AgAu2In2Ni3 (C222) by optB88-vdW => theoretical energy gap 0.00 eV
CaH5KNa2 (Immm) by HSE06 => theoretical energy gap 3.86 eV
CaZrN2 (R-3m), at 4 GPa by r²SCAN => volume 13.0 Å3/atom
BeCd2Te6Zn3 (P3m1) by r²SCAN => volume 29.7 Å3/atom
Nb3Pt4 (I4/mmm) by HISS => theoretical energy gap 0.00 eV
AsNbO5 (P4/n) by PBEsol => formation enthalpy -1.97 eV per atom
Ga6N8SiZn (P-42m) by PBEsol => total (electronic + ionic) dielectric constant 10.9
O6Ta2Zn (P42/mnm), ε_[001] = -1.5%, uniaxial by r²SCAN => volume 11.4 Å3/atom [expt.: unstrained O6Ta2Zn (Pbcn): volume 11.32 Å³/atom (diffraction)]
HfSe (P63/mmc) by MACE-MPA-0 (machine-learned potential) => lowest optical phonon frequency at Γ (imaginary shown as negative) 89.84 cm^-1
KNaS (P63/mmc) by MS2 => conduction-band effective mass 0.31 m₀
AlGaLa (C2/m) by SG4 => formation enthalpy -0.59 eV per atom
CCaN2 (R-3m) by r²SCAN (remark: doubtful: two programs disagree under PBEsol) => directionally averaged lattice thermal conductivity κL at 300 K 17.00 W m⁻¹ K⁻¹, κL perpendicular to c at 300 K 17.09 W m⁻¹ K⁻¹, κL along the c axis at 300 K 16.80 W m⁻¹ K⁻¹, orientation-averaged phonon thermal conductivity at 300 K for isotopically pure material 17.26 W m⁻¹ K⁻¹
AgAuTi (I4mm) by HSE06 => C44 58.15 GPa, largest atomic spin magnetic moment 0.817 μB
CuLiZr4 (Cmmm) by MACE-MPA-0 (machine-learned potential) => Hill-averaged shear modulus GH 34.47 GPa, Hill-averaged Young's modulus 90.16 GPa, Voigt-Reuss-Hill Poisson ratio ν_VRH 0.308, longitudinal sound speed in the polycrystalline material 4.526 km/s, polycrystalline transverse sound velocity 2.385 km/s, Debye temperature from elastic constants 293.0 K
AlMg2Pd2 (Immm) by optB88-vdW => volume 17.9 Å3/atom
CaS3SrZn (C2/c) by rev-vdW-DF2 => theoretical energy gap 2.01 eV